scheelite-type NaTcO4 (I41/a) by HSE06 => computed lowest direct bandgap 4.21 eV
Rb2FeF4 (No. 139) by HSE06 => computed lowest direct bandgap 3.55 eV, density 4.05 g/cm3, energy relative to competing phases -22 meV atom⁻¹
K2MgGeTe4 (No. 121) by HSE06 => computed lowest direct bandgap 1.56 eV, density 4.20 g/cm3, energy relative to competing phases -9 meV atom⁻¹
SrTa2O6 (Pnma) by HSE06 => computed lowest direct bandgap 4.86 eV [experiment: band gap = 4.4 eV (orthorhombic)]
zircon-type ZrSiO4 by HSE06 => computed lowest direct bandgap 6.77 eV, bandgap calculated with spin–orbit coupling (SOC) 6.49 eV, density 4.66 g/cm3 [experiment: band gap = 6.5 eV (body-centred tetragonal, approximate), density = 4.7 g/cm³ (zircon, 298 K)]
Sm4PdO7 (No. 2) by HSE06 (remark: 4f levels left out) => computed lowest direct bandgap 2.88 eV, bandgap calculated with spin–orbit coupling (SOC) 2.75 eV
BaAg2SiS4 (I222) by r2SCAN => computed lowest direct bandgap 1.69 eV [experiment: BaAg2SiS4 (I-42m): smallest direct gap = 2.7 eV (powder, diffuse reflectance)]
FeRh2Se4 (No. 12) by HSE06 => computed lowest direct bandgap 0.80 eV
triplite Mn2(PO4)F by r2SCAN+U => computed lowest direct bandgap 3.68 eV
Li4TeO5 (P-1) by HSE06 => computed lowest direct bandgap 5.08 eV
Ca5ZnO6 (No. 12) by r2SCANh => computed lowest direct bandgap 5.08 eV, density 3.85 g/cm3, energy relative to competing phases 60 meV atom⁻¹
ordered Ga0.5Al0.5Sb (No. 160) by HSE06 => computed lowest direct bandgap 0.99 eV, bandgap calculated with spin–orbit coupling (SOC) 0.76 eV